DFT results

- Sr3Ga3N5 [P-1]: HSE calculated bandgap energy 2.62 eV
- In2SnSe [P-3m1]: HSE calculated bandgap energy 0.00 eV
- InGa2AlO6 (indium gallium aluminum oxide) [C2/m, no. 12]: r²SCAN+rVV10 calculated bandgap energy 2.96 eV
- AgMg2GaS4 (silver magnesium gallium sulfide) [I-42m, no. 121]: HSE calculated bandgap energy 3.26 eV
- HfGe [Pnma], no spin: r²SCAN calculated bandgap energy 0.00 eV; vs lab value: HfGe (Pnma): band gap = 0 eV (metallic, no gap)
- La2 O11 Te4 [C2/c, no. 15]: HSE calculated bandgap energy 4.70 eV
- As1 Nd1 O1 Zn1 [R-3m, no. 166]: HSE (remark: 4f levels left out) calculated bandgap energy 1.60 eV; vs lab value: As1 Nd1 O1 Zn1 (P4/nmm): band gap = 1.9 eV (optical)
- Ca8 Fe8 La8 Mn1 O48 Sn7 [P1, no. 1]: r²SCAN+U calculated bandgap energy 2.34 eV
- X2-Y2SiO5 [C2/c, no. 15]: DD-RSH-CAM with spin-orbit coupling calculated bandgap energy 8.25 eV; vs lab value: optical gap = 6.69 eV (8 K)
- Hg2TeO5 [C2/c]: HSE calculated bandgap energy 0.82 eV
- SnGeS3 [P21/c]: r²SCAN+rVV10 calculated bandgap energy 1.64 eV; vs lab value: band gap = 2.23 eV
- BiHgO3 (bismuth mercury oxide) [R-3c, no. 167]: r²SCAN calculated bandgap energy 0.00 eV
- Cu2 S1 Se2 Sn1 [Cmc21, no. 36]: r²SCAN calculated bandgap energy 0.00 eV
- pyrochlore Tb2Ti2O7: HSEsol (remark: 4f levels left out) calculated bandgap energy 4.56 eV
- AgCuSnTe3 (silver copper tin telluride) [Cc, no. 9]: HSE calculated bandgap energy 0.35 eV
- CaSnCl4 (calcium tin chloride) [C2/m, no. 12]: HSE06+D3 calculated bandgap energy 3.76 eV
- ScTe2 (scandium telluride) [Pnma, no. 62]: r²SCAN+rVV10 calculated bandgap energy 0.46 eV
- TiNbN2 [P63/mmc]: r²SCAN calculated bandgap energy 0.00 eV
- Y17Bi6InO36 (yttrium bismuth indium oxide) [P1, no. 1]: HSEsol calculated bandgap energy 3.62 eV
- Ge1 O4 Zr1 [I41/amd, no. 141]: HSE calculated bandgap energy 6.37 eV
- As26 Ga27 N1 [F-43m, no. 216]: HSE calculated bandgap energy 0.53 eV
- olivine-type Mg2SnS4: r²SCAN calculated bandgap energy 2.66 eV; vs lab value: band gap = 2.05 eV (orthorhombic, approximate)
- Li24Nb7VO32 (lithium niobium vanadium oxide) [R3m, no. 160]: HSE calculated bandgap energy 4.51 eV
- In17AlMo3O36 (indium aluminum molybdenum oxide) [P1, no. 1]: HSE calculated bandgap energy 3.72 eV